Simulation summary

Task: estimate the QSGW with the vertex result for MgZnScAlS5 (P3m1).
Answer: vertex-corrected QSGW band gap 1.77 eV and minimum direct band gap from QSGW with vertex corrections 2.69 eV

Task: estimate the QSGW with the vertex result for AgTaS3 (Cc).
Answer: vertex-corrected QSGW band gap 1.61 eV and minimum direct band gap from QSGW with vertex corrections 1.86 eV

Task: estimate the QSGW with the vertex result for CHF3 (R3m).
Answer: vertex-corrected QSGW band gap 15.34 eV and minimum direct band gap from QSGW with vertex corrections 16.02 eV

Task: estimate the QSGW with the vertex result for β-Li3PO4.
Answer: vertex-corrected QSGW band gap 10.78 eV and minimum direct band gap from QSGW with vertex corrections 10.91 eV
Measurements on Li3PO4 (Pnma) find an optical gap of 8.16 eV (single crystal, 293 K, optical absorption edge at K = 100 cm-1). Measurements on Li3PO4 (γ, Pnma) find a band gap of 8.0 eV (single crystal).